Na4AgF5 in Immm by r2SCAN => net magnetic moment 0.00 μB per atom
Ca2WO5 in P21/c by r2SCAN+rVV10 => formation energy -3.00 eV per atom
Cu2Se2SnTe2Zn in C2, no. 5 by r2SCAN => bulk modulus 57 GPa
Al5O12Sc3 in Ia-3d, no. 230 by r2SCAN, of the electrons alone, at long wavelengths => birefringence 0.000, refractive index 1.924
Y2Ni2In in P4/mbm, (201) surface, no spin by r2SCAN => work function 3.53 eV
PbPr2Se4 in I-42d, no. 122 by r2SCAN+rVV10 => bulk modulus 66 GPa
HfMoO4 in C2/m, (20-1) surface by r2SCAN => ionization potential 5.29 eV
Hf6C in R-3, spin-orbit: if heavy by the Boltzmann equation for a metal (on r2SCAN's electron-phonon coupling, with PBEsol's spin-orbit correction) => phonon-limited resistivity at 300 K in r2SCAN, with any correction for spin-orbit coupling 122.62 μΩ cm, phonon-limited resistivity at 300 K along the best direction 80.99 μΩ cm, ratio of the highest to the lowest resistivity by direction 2.04, mean free path of electrons at 300 K in r2SCAN, with any correction for spin-orbit coupling 3.6 nm, Drude lifetime of the electrons at 300 K in r2SCAN, with any correction for spin-orbit coupling 13.7 fs, resistivity at 300 K of a square wire 8 nm wide in r2SCAN, with any correction for spin-orbit coupling 107.2 μΩ cm
Ba2Hf7O16 in R-3, no. 148 by r2SCAN => density 9.14 g/cm³, energy above competing phases 46 meV/atom, cohesive energy 7.46 eV/atom
antifluorite Be2C by first-order quasi-harmonic phonons in HSE06 (with r2SCAN's k-mesh correction) => volume at 300 K with vibrations by HSE06 6.78 Å³ per atom, share of the positive part of the expansion at 300 K that modes with a negative Grüneisen parameter cancel, by HSE06 0.00 % [experiment: volume = 6.77 Å³/atom (diffraction)]
In2MoO6 in P42/mnm, no. 136 by DD-RSH-CAM with spin-orbit coupling => theoretical excess of the least direct gap over the band gap by DD-RSH-CAM 0.00 eV
Cr2O6U in P-31m, no. 162 by Boltzmann equation in r2SCAN+U => share of the lattice thermal conductivity that is tunnelling between modes at 300 K by the Boltzmann equation in r2SCAN+U 0.92 %, mean width of the phonons, as a share of their frequency, at 300 K by the Boltzmann equation in r2SCAN+U 0.68 %
O12Sr3V5 in Ia-3d, no. 230 by r2SCAN+U with the gap of HSE06, with independent particles => film's extinction coefficient k at 365 nm 0.69, film's refractive index n at 365 nm 1.98
GeSb3Se6 (11-20) surface in R3, no. 146 by r2SCAN+rVV10 => surface energy 0.29 J/m²
Cu3Ge5K2O14 in P-1, no. 2 by r2SCAN+U+rVV10 => largest atomic moment 0.71 μB, magnetisation 0.00 T, lead of parallel spins over the best other order -2 meV per magnetic atom
AgMn4Se8 in F-43m by r2SCAN (remark: without scattering by electrons or spins; metallic, and in good metals electrons carry most of the heat; the lattice part leaves out scattering by electrons, so may be too high) => lattice thermal conductivity along a at 300 K by the Boltzmann equation in r2SCAN 2.77 W/(m K), lattice thermal conductivity along b at 300 K by the Boltzmann equation in r2SCAN 2.77 W/(m K), lattice thermal conductivity along c at 300 K by the Boltzmann equation in r2SCAN 2.77 W/(m K), mean lattice thermal conductivity with one isotope of each element at 300 K by the Boltzmann equation in r2SCAN 2.80 W/(m K), lattice thermal conductivity in its best direction at 300 K by the Boltzmann equation in r2SCAN 2.77 W/(m K)
AlCu2GaS4 in I-4, no. 82 by r2SCAN => lattice thermal conductivity in its best direction at 300 K by the Boltzmann equation in r2SCAN 8.31 W/(m K), rise in the lattice thermal conductivity in r2SCAN at 300 K with one isotope of each element 0.39 %
B2CrO6Y in R-3, no. 148 by r2SCAN => free path beyond which half of the heat is carried at 300 K by the Boltzmann equation in r2SCAN 61.3 nm, share of the heat-carrying phonons' scattering that is by four-phonon collisions at 300 K by the Boltzmann equation in r2SCAN 4.0 %
ordered Zr0.5Ti0.5W2 in F-43m, no. 216 by Meep, on r2SCAN => contrast of the mask's dense lines 91.8 %, mask's difference in best focus between two pitches 10.8 nm
Ag7Br3Te2 (100) surface in Cmc21, no. 36 by r2SCAN => surface energy 0.09 J/m²
B2MnO6Sn in R-3, no. 148 by r2SCAN+U => free path beyond which half of the heat is carried at 300 K by the Boltzmann equation in r2SCAN+U 50.0 nm, share of the heat-carrying phonons' scattering that is by four-phonon collisions at 300 K by the Boltzmann equation in r2SCAN+U 4.5 %
K2S3Sn in P-1, no. 2 by Boltzmann equation in the hybrid HSE06 => mean width of the phonons, as a share of their frequency, at 300 K by the Boltzmann equation in HSE06 8.95 %
brookite O2Ti in Pbca, no. 61 by HSE06 => formation energy -3.19 eV per atom [experiment: formation enthalpy = -941.8 kJ/mol, or -3.254 eV/atom (brookite, 298 K)]
CdMgTe4Zn2 in I-42m, no. 121 by TASK => theoretical band gap 2.70 eV